{"compound": "SrGaGeH", "space_group": "#156", "system": "biaxial ε∥ = +1%, (10-10) plane", "method": "HSE06@PBE", "theoretical band gap [eV]": 0.8}
{"compound": "Pb2Bi2O5", "space_group": "#14", "method": "HSE06@PBE", "theoretical band gap [eV]": 3.1}
{"compound": "KLaSn2O6", "space_group": "#25", "method": "DFT-HSE06", "theoretical band gap [eV]": 2.7}
{"compound": "W4S7Se", "space_group": "P3m1", "system": "+1% biaxial strain in the (0001) plane, other dimensions held", "method": "GFN1-xTB (tight binding)", "theoretical band gap [eV]": 1.0}
{"compound": "MgZn3O4", "space_group": "#38", "system": "-1.2% [010] uniaxial strain", "expt.": "Mg0.25Zn0.75O (alloy, wurtzite, P63mc): band gap 3.8 eV (film, 300 K, optical absorption)", "method": "r²SCAN+D3(BJ)", "theoretical band gap [eV]": 1.7}
{"compound": "InGa3O6", "space_group": "#146", "system": "biaxial ε∥ = +1.5%, (0001) plane", "expt.": "(In0.25Ga0.75)2O3 (alloy): band gap 4.55 eV (film)", "method": "DFT (LDA)", "theoretical band gap [eV]": 2.1}
{"compound": "PbSn4Te5", "space_group": "#139", "system": "biaxial ε∥ = +1%, (100) plane", "method": "DFT-r2SCAN", "theoretical band gap [eV]": 0.2}
{"compound": "Ta2Se5", "space_group": "#12", "method": "RPBE", "remark": "doubtful: it relaxed to a cell whose proportions differ from the given one's by over 8%", "theoretical band gap [eV]": 0.0}
{"compound": "TiO2", "space_group": "#180", "system": "biaxial ε∥ = -4.5%, (11-20) plane", "expt.": "unstrained TiO2 (phase not stated): band gap 3.0 eV (bulk)", "method": "DFT-HSE06", "theoretical band gap [eV]": 5.1}
{"compound": "PdNi7Ge4Si4", "space_group": "Pm", "system": "+2.25% biaxial strain in the (001) plane", "method": "DFT-PBE", "theoretical band gap [eV]": 0.0}
{"compound": "β-SnSe", "expt.": "SnSe (orthorhombic GeS type, Pnma): band gap 0.9 eV", "method": "HSE06@PBE", "remark": "doubtful", "theoretical band gap [eV]": 0.6}
{"compound": "Ge2SSe", "space_group": "#31", "system": "biaxial ε∥ = -0.8%, (010) plane", "expt.": "unstrained Ge2SSe (alloy, Pnma): band gap 1.38 eV (polarised absorption and photoreflectance)", "method": "DFT (LDA)", "theoretical band gap [eV]": 0.5}